Computed values

| Formula | Symmetry | Case | Method | Remark | Result | experimental value |
|---|---|---|---|---|---|---|
| cubic Hf$_3$N$_4$ | - | under uniaxial strain of +3% in the [110] direction | HSE06 | without LO-TO splitting | ω$_{max}$(Γ) 706 1/cm | - |
| GaAl$_2$As$_3$ | C222 | - | TASK | - | average electron effective mass 0.21 m₀ | - |
| ScInS3 | P21/m | -0.75% uniaxial strain along [010] | PET-OMat-S+D3(BJ) (machine-learned potential) | - | softest optical mode frequency at q = 0 (negative if unstable) 30.80 1/cm | - |
| CuAu$_2$AsTe$_4$ | I-42m | - | MACE-MPA-0 (machine-learned potential) | - | Voigt–Reuss–Hill shear modulus 4.63 GPa; Hill Young's modulus E$_H$ 13.40 GPa; elastic stiffness c11 45.75 GPa; elastic stiffness c12 42.59 GPa; elastic stiffness c13 38.36 GPa; elastic stiffness c33 47.61 GPa | - |
| ordered Ge$_{0.125}$Si$_{0.875}$ | P3m1 | biaxially strained by -0.5% in the (10-10) plane | r2SCAN | - | c 12.66 Å; volumetric mass density 2.762 g/cc; mean NN distance 2.354 Å; d$_{min}$(Ge–first shell) 2.368 Å; distance from Ge to its farthest first-shell neighbor 2.402 Å; strain perpendicular to the (10-10) plane 0.217 % | - |
| ScVO$_4$ | P2/c | external pressure of 12 GPa | HSEsol | - | calculated minimum direct band gap 3.621 eV | ScVO4 (I41/amd) at ambient pressure: optical gap = 3.49 eV (77 K, lowest band of the luminescence excitation spectrum) |
| RbCdF$_2$Br | P4mm | - | PET-MAD-S 1.6 (machine-learned potential) | - | volume 24.4 Å^3/atom | - |
| RuRh$_4$Ga$_5$ | P4/mmm | - | HSE06 | - | calculated energy gap 0.00 eV | - |
| SnS | Pnma | under uniaxial strain of +1.2% in the [001] direction | PBEsol | - | lattice parameter a 11.09 Å; cell parameter along the b axis 3.969 Å; c 4.272 Å; volumetric mass density 5.325 g/cc; mean NN distance 2.630 Å; d$_{min}$(S–first shell) 2.630 Å | SnS (orthorhombic, Pnma): a = 4.329 Å (a, setting, XRD, on the paper's own axes); unstrained SnS (herzenbergite, Pnma): density = 5.2 g/cm³ (from X-ray cell) |
| ZrVNb2N4 | P3m1 | on the lattice of ZrTaNb2N4 | r2SCAN | - | average DOS within approximately ±0.2 eV of the Fermi level 0.274 states/eV per atom | - |
| NiPdCu$_8$In$_2$ | Immm | - | HSEsol | - | average DOS within approximately ±0.4 eV of the Fermi level 0.280 states/eV per atom | - |
| CsCaAs | P4/nmm | - | PET-OMAD-S (machine-learned potential) | - | formation energy per atom -0.89 eV/atom | - |
| Hf$_2$ZnN | P6$_3$/mmc | external pressure of 4.5 GPa | HSE06 | - | softest optical mode frequency at q = 0 (negative if unstable) 49.78 1/cm | - |
| Ca2AgSb | Fm-3m | - | PET-MAD-S 1.6 (machine-learned potential) | - | incompressibility 40 GPa | - |
| ordered Mg$_{0.5}$Zn$_{0.5}$O | R3m | biaxially strained by +1% in the (0001) plane | PBEsol | - | softest optical mode frequency at q = 0 (negative if unstable) 119.4 1/cm; direction-averaged lattice contribution to the thermal conductivity at 300 K 39.96 W/(m K); κ$_L$ (⊥ c, 300 K) 45.94 W/(m K); c-axis lattice thermal conductivity at 300 K 28.00 W/(m K); orientation-averaged phonon thermal conductivity at 300 K for isotopically pure material 43.29 W/(m K) | - |
| HfTi$_2$GeO$_8$ | Imm2 | - | HSE06 | - | calculated energy gap 3.26 eV | - |